Computed values

Compound & Space group & Case & Theory & Remark & Result & experimental value \\
\hline
wurtzite MgS & P63mc, No. 186 & - & r²SCAN+rVV10 & - & frequency of the softest optical mode at the Brillouin-zone center 91 cm⁻¹; ω_max(Γ) with LO–TO splitting 440 cm⁻¹; average polar-mode frequency ⟨ω⟩ 337 cm⁻¹ & - \\
Ba3 H1 N4 Re1 & I4/mcm, No. 140 & - & r²SCAN with the gap of HSE06, with independent particles & - & film k at 193 nm 1.12; n (film, λ = 193 nm) 2.40 & - \\
Cu2 Se1 & P21/c, No. 14 & - & r²SCAN+rVV10 & - & formation energy per atom -0.12 eV/atom & formation enthalpy -59.31 kJ/mol (powder, 298.15 K, calorimetry) \\
Nb1 Si1 Ta1 Te4 & P21, No. 4 & - & r²SCAN+rVV10 & - & density ρ 7.47 g/cc; E_hull (compound itself excluded from the hull) 0 meV per atom; atomisation energy per atom 4.79 eV/atom & - \\
Mg2Mo3O8 & P63mc & (0001) surface & r²SCAN+U & may be polar & surface energy 1.36 J/m^2 & - \\
Cd1 Na1 Sb1 & Pnma, No. 62 & temperature: 300 & r²SCAN & - & κL along the highest-κ direction at room temperature (r2SCAN, BTE) 1.18 W m-1 K-1; average lattice thermal conductivity κL at room temperature without isotope scattering (Boltzmann transport equation, r2SCAN) 0.94 W m-1 K-1; four-phonon scattering fraction for heat-carrying modes at room temperature from the Boltzmann transport equation with r2SCAN 10.7 %; cutoff MFP giving half of the total lattice thermal conductivity at room temperature by the BTE with the r2SCAN meta-GGA 14.9 nm; lattice contribution to the thermal conductivity along a at room temperature (Boltzmann transport, r2SCAN functional) 0.65 W m-1 K-1; lattice thermal conductivity along the b axis at room temperature (BTE, r2SCAN) 0.98 W m-1 K-1 & - \\
S1 Te2 Zn3 & Cmc21, No. 36 & - & r²SCANh & - & clamped-ion dielectric permittivity ε(∞) 6.67; frequency of the softest optical mode at the Brillouin-zone center 50 cm⁻¹; ω_max(Γ) with LO–TO splitting 319 cm⁻¹ & - \\
V2 Zn1 & Fmmm, No. 69 & - & r²SCAN & - & calculated band gap 0.00 eV & - \\
Ni1 O6 Si1 Te1 (0001) & P312, No. 149 & - & r²SCAN+U & - & E_vac − E_VBM 6.99 eV & - \\
Al4 Ni2 Si1 Zr1 & I4/mmm, No. 139 & - & r²SCAN+rVV10 & - & shear modulus 93 GPa; Young's modulus 228 GPa & - \\
Co1 Mn2 Ni1 O6 & R3, No. 146 & - & r²SCAN+U & - & calculated smallest direct gap 1.85 eV & - \\
Au1 Cu1 S4 Sc2 & Pmc21, No. 26 & - & r²SCANh & - & atomic volume 19.7 A^3/atom & - \\
Ba3 Sn1 Te4 & Pmm2, No. 25 & temperature: 600, bands: hse06, doping: 21 & Boltzmann transport at a constant relaxation time (r²SCAN's bands fitted to HSE06's, with spin-orbit coupling) & - & n-type Seebeck coefficient S (CRTA, n = 10²¹ cm⁻³, T = 600 K) -102 uV/K; electron transport effective mass at 600 K and a carrier density of 10²¹ cm⁻³ 0.52 m₀; n-type Fermi surface complexity factor Nv*K* (10²¹ cm⁻³, 600 K) 6.7; n-type PF_max (600 K, τ = 10 fs) 59.6 μW/(cm K²); doping-optimised n-type power factor along the most favourable axis at 600 K for a 10 fs scattering time 127.8 μW/(cm K²); best-to-worst-axis S²σ ratio at 600 K, at the electron concentration that maximises the best-axis S²σ 8.0 & - \\
Ge4 Ir4 Nb2 Ta1 V1 & Pmm2, No. 25 & - & r²SCAN & - & density ρ 11.70 g/cc; E_hull (compound itself excluded from the hull) 8 meV per atom; atomisation energy per atom 6.46 eV/atom & - \\
ScNi4As2 & P42/mnm & - & r²SCAN & - & ρph(300 K) along the best-conducting direction (r2SCAN) 21.44 μΩ cm; maximum-to-minimum directional resistivity ratio from the r²SCAN functional 2.50; electron-phonon resistivity at 77 K in the Ziman approximation 5.32 μΩ cm; phonon-limited (1/ρ)(dρ/dT) at room temperature from r2SCAN 0.365 % per K; Drude mean free time of electrons at room temperature from the r2SCAN functional 15.8 fs; unscreened plasma frequency ωp from the r²SCAN functional 2.94 eV & - \\
Ag4 La2 Te8 Th1 Tl2 & C2/m, No. 12 & - & HSE & - & calculated smallest direct gap 1.99 eV & - \\
Ga1 In1 O6 Te1 & P42nm, No. 102 & temperature: 300 & r²SCAN & - & κL,c(300 K) from DFT (r2SCAN) + phonon BTE 14.19 W m-1 K-1 & - \\
B1 Se2 Zr3 (0001) & P63/mmc, No. 194 & - & r²SCAN & - & surface energy 1.45 J/m^2 & - \\
ZnNi(BO3)2 & R-3 & (11-26) surface, no spin & r²SCAN+U & - & surface energy 1.87 J/m^2 & - \\
FeB-type ZrGe (110) & - & - & r²SCAN & - & surface energy 1.49 J/m^2 & - \\
O12 Tb4 Ti3 (011) & P-1, No. 2 & - & r²SCAN & - & surface energy 1.35 J/m^2 & - \\
B2 Mo1 O6 Y1 & R-3, No. 148 & - & r²SCAN & - & atomic volume 10.9 A^3/atom & - \\
Al2 Ni1 Sc1 & Cmcm, No. 63 & - & r²SCAN & - & electrical resistivity of a square nanowire 8 nm wide at room temperature (r2SCAN) 21.3 μΩ cm & - \\
orthorhombic CuTa2O6 & Pmmm, No. 47 & - & r²SCAN+U & the magnetic order is undecided & net spin moment 0.00 μ_B/atom & - \\
As1 Cd1 Sb3 Zn1 & P21/c, No. 14 & - & r²SCAN & - & density ρ 5.50 g/cc; E_hull (compound itself excluded from the hull) 14 meV per atom; atomisation energy per atom 2.28 eV/atom & - \\
hexagonal perovskite Ba5Ta4O15 & - & - & r²SCANh & - & atomic volume 14.3 A^3/atom & volume 14.23 Å³/atom (diffraction) \\
Nb5 P1 S4 (10-13) & P-6m2, No. 187 & - & r²SCAN & - & surface energy 1.47 J/m^2 & - \\
Ge3 Mg1 Se4 & R3, No. 146 & - & B3LYP & - & formation energy per atom -0.48 eV/atom & - \\
O6 Sn2 Zr1 & Pbcn, No. 60 & - & r²SCAN & - & density ρ 6.48 g/cc; E_hull (compound itself excluded from the hull) 31 meV per atom; atomisation energy per atom 5.71 eV/atom & - \\
normal spinel MgIn2S4 & - & wavelength: 248, thickness: 2000, diameter: 50, bias: 3, gap: HSE06, bands: semilocal & AMSET (on r²SCAN's bands) & - & photodiode electron mobility μn 69.6 cm² V⁻¹ s⁻¹; mobility μp of holes in the photodiode material 6.7 cm² V⁻¹ s⁻¹ & - \\
Au2 Cu2 Se4 Si1 & I222, No. 23 & - & r²SCAN+D4 & - & bulk modulus 31 GPa & - \\
Al1 Cu1 Se1 Te1 & P2221, No. 17 & - & r²SCAN+rVV10 & - & net spin moment 0.00 μ_B/atom & - \\